MnPSe<sub>4</sub> (space group C2/m, No. 12) by DFT-HSE06 (remark: doubtful: it includes the strain energy of another functional's geometry) → ΔE<sub>f</sub> -0.20 eV/atom
CuGaPd<sub>2</sub>Sc<sub>4</sub> (space group R-3m, No. 166), neutral Cu<sub>Ga</sub> defect, 32-atom cell, from the pure elements by PET-OMAD-S (machine-learned potential) → formation energy E<sub>f</sub> 0.69 eV
Gd<sub>6</sub>MoO<sub>12</sub> (space group R-3, No. 148) by DFT-r2SCAN → maximum spin magnetic moment on a single atom 6.745 μ_B
WC-type NTa, Rh<sub>Ta</sub> defect, 1 in 18 by DFT-PBEsol → energy of substitution 3.73 eV
AlHf<sub>2</sub>Ni<sub>2</sub>Sb (space group I-42d, No. 122) by DFT-r2SCAN → ΔE<sub>f</sub> -0.71 eV/atom
Al<sub>4</sub>Co<sub>2</sub>TaTi (space group P4mm, No. 99) by DFT-PBEsol → atomic volume 14.3 Å³ per atom
Y4HfC3N2 (space group Cm) by DFT-r2SCAN → mean density of states in a window of roughly ±0.4 eV centred on E<sub>F</sub> 0.473 states/eV per atom, mixing enthalpy with respect to I4/m Y<sub>4</sub>HfN<sub>5</sub> and I4/m Y<sub>4</sub>HfC<sub>5</sub> -2.543 meV atom⁻¹
Nb<sub>2</sub>P<sub>3</sub>Ta (space group Cm, No. 8), neutral H<sub>i</sub> defect, 48-atom cell, from the pure elements by N12 (remark: doubtful: it includes the strain energy of another functional's geometry) → formation energy E<sub>f</sub> -0.08 eV
(11-20) C<sub>4</sub>SiTa<sub>2</sub>Zr surface (space group P3m1, No. 156), 8.4 Å film by HISS+SOC (remark: doubtful: this k-mesh is coarse for a metal) → vacuum work function 3.48 eV
ordered Hf<sub>0.5</sub>Zr<sub>0.5</sub>NbN<sub>2</sub> (space group P3m1, No. 156), neutral Nb<sub>Zr</sub> defect, 32-atom cell by DFT-HSE06 → mean density of states in a window of roughly ±0.4 eV centred on E<sub>F</sub> 0.196 states/eV per atom
Pt<sub>3</sub>Sc<sub>2</sub>Zn<sub>3</sub>Zr (space group Amm2, No. 38) by PET-OMAD-S (machine-learned potential) → ΔE<sub>f</sub> -0.88 eV/atom
Se (space group Pm-3m), Br substituting for Se, 1 in 32 by DFT-PBEsol → mean density of states in a window of roughly ±0.4 eV centred on E<sub>F</sub> 0.514 states/eV per atom
AgZn2GaS4, (100) film, about 11 Å thick ({110} on the underlying tetragonal axes) by DFT-HSE06 → valence band maximum below the vacuum level 6.87 eV
Al<sub>2</sub>O<sub>6</sub>Sr<sub>3</sub> (space group I4/mmm, No. 139), P<sub>O</sub> defect (next to 2 Al), 1 in 24 by DFT-HSE06 → energy of substitution 7.68 eV
ordered In<sub>0.125</sub>Ga<sub>0.875</sub>P (space group Amm2, No. 38), neutral V<sub>P</sub> defect (site 3 of 4), 32-atom cell, from the pure elements by MS1 (remark: doubtful: it includes the strain energy of another functional's geometry) → formation energy E<sub>f</sub> 3.72 eV
(001) ordered Zr<sub>0.5</sub>Ti<sub>0.5</sub>O<sub>2</sub> surface (space group C2/m, No. 12), 7.2 Å film by DFT-r2SCAN → calculated band-gap energy 3.32 eV [measured: bulk Zr0.5Ti0.5O2 (alloy, Pbcn): band gap = 3.65 eV (diffuse reflectance at room temperature)]